Benchmark for Yb3H8 (P-31m)

### Volume
| source | value | notes |
|---|---|---|
| r²SCAN | 9.35 Å³/atom | calculated |
| lab | 9.50 Å³/atom | diffraction |